First-principles data

We ran PET-OMAD-S (machine-learned potential) on La6Ge2Se3S in C2, #5 and found that its speed of sound (shear waves, polycrystal) is 1.815 km s⁻¹ and its elastic Debye temperature θD is 200.6 K.
We ran MACE-MPA-0 (machine-learned potential) on ZrTaGaC in P-3m1, #164 and found that its atomic volume is 15.7 Å^3/atom.
We ran r2SCAN on SrCa2Zn in P4mm, #99 and found that its near-Fermi-level density of states (DOS, window half-width ≈ 0.2 eV) is 0.985 states/eV per atom, its average band velocity magnitude at EF is 3.309 10⁵ m/s, its isotropically averaged Drude plasma energy is 3.809 eV, its Drude plasma frequency for light polarized in the basal plane is 3.700 eV, its ωp ∥ c is 4.020 eV and its directionally averaged resistivity–mean free path product is 17.00 10⁻¹⁶ Ω m².
We ran r2SCAN on T′-La2CuO4 in I4/mmm (+1% biaxial strain in the (110) plane) and found that its atomic volume is 14.6 Å^3/atom. As measured, unstrained La2CuO4 (Cmce) has a volume of 13.58 Å³/atom (diffraction).
We ran HSE06 on In3AlAs4 in Pmm2, #25 and found that its calculated direct gap Eg,dir is 0.918 eV.
We ran r2SCAN on MgBe2F6 in P-31m, #162 and found that its effective mass of electrons is 0.59 m0.
We ran LDA on V3Al in Pm-3n (+0.75% uniaxial strain along [110]) and found that its net magnetic moment μ is 0.00 μ_B/atom.
When HfTaNb in Imma, #74 is calculated with HISS+SOC, the near-Fermi-level density of states (DOS, window half-width ≈ 0.2 eV) is 1.349 states/eV per atom.
We ran HSE06 on Sr4BaO5 in I4/mmm, #139 and found that its calculated direct gap Eg,dir is 3.690 eV.
When ScNiCoIn in F-43m is calculated with r2SCAN, the near-Fermi-level density of states (DOS, window half-width ≈ 0.2 eV) is 0.343 states/eV per atom, the average band velocity magnitude at EF is 5.405 10⁵ m/s, the spin polarisation of the electronic states near the Fermi level is 42.13 % and the maximum local spin moment is 1.398 Bohr magnetons.
We ran PET-OMat-S (machine-learned potential) on scheelite-type strontium molybdate in I41/a, #88 and found that its atomic volume is 15.2 Å^3/atom. As measured, it has a volume of 14.59 Å³/atom (diffraction).
We ran PBEsol on Mg2CdZnS4 in Cm and found that its mean clamped-ion dielectric constant is 5.049 and its orientationally averaged refractive index in the long-wavelength limit is 2.247.
We ran HSE06 on Ta2AlC MAX phase in P63/mmc (-2.4% biaxial strain in the (10-10) plane) and found that its atomic volume is 13.8 Å^3/atom.
When BaIrGe in P4/nmm, #129 (biaxially strained by +3% in the (001) plane, cell otherwise fixed) is calculated with r2SCAN, the near-Fermi-level density of states (DOS, window half-width ≈ 0.2 eV) is 0.668 states/eV per atom, the strain energy per atom is 22.42 meV/atom and the mean in-plane stress σ∥ (positive = tensile) is 3.822 GPa.
We ran PBEsol on Ga2PSb in R3m, #160 and found that its lowest q = 0 optical phonon frequency ν_opt (minus sign if imaginary) is 54.46 cm^-1, its κl,avg (300 K) is 21.25 W/(m K), its κL (⊥ c, 300 K) is 22.65 W/(m K), its phonon thermal conductivity along the c-axis at room temperature is 18.45 W/(m K) and its directionally averaged lattice thermal conductivity at room temperature without isotope scattering is 21.81 W/(m K).
When Mn5Pd in P4/mmm, #123 is calculated with PBEsol (remark: doubtful), the elastic stiffness constant C13 is 118.4 GPa, the elastic stiffness constant C33 is 261.2 GPa, the elastic stiffness constant C44 is 128.4 GPa, the maximum local spin moment is 2.013 Bohr magnetons, the isotropic Poisson ratio (VRH) is 0.245 and the polycrystalline longitudinal sound velocity is 5.716 km s⁻¹.
When CdHg3Te4 in R3m, #160 (at p = 1 GPa) is calculated with HISS, the calculated direct gap Eg,dir is 0.613 eV.
When RhCu2Al2 in P3m1, #156 is calculated with LDA, the atomic volume is 13.9 Å^3/atom.
When SrCaS2O8 in R-3, #148 is calculated with r²SCAN+D4, the effective mass of electrons is 0.48 m0.
When ZnO in P63mc (+1% biaxial strain in the (11-20) plane, other dimensions held) is calculated with GW (G0W0@r²SCAN), the calculated band-gap energy is 2.15 eV. In experiments on unstrained ZnO (phase not stated), the band gap is 3.2 eV (probably optical gap).
We ran DD-RSH-CAM on scheelite-type yttrium orthovanadate and found that its calculated direct gap Eg,dir is 5.837 eV. In the lab, YVO4 (I41/amd) shows a band gap of 3.8 eV.
We ran r2SCAN on Mo2Ru2CoIrSi6 in Fmm2 (+2.4% shear strain between [010] and [001]) (remark: without LO-TO splitting) and found that its highest-frequency Γ mode without LO–TO splitting is 382 cm^-1.
When MgSn4Se5 in C2/m, #12 is calculated with HSE06, the calculated direct gap Eg,dir is 0.516 eV.
We ran PET-OMAD-S (machine-learned potential) on Na2ZnSiTe4 in I-4 (remark: without LO-TO splitting) and found that its highest-frequency Γ mode without LO–TO splitting is 355 cm^-1.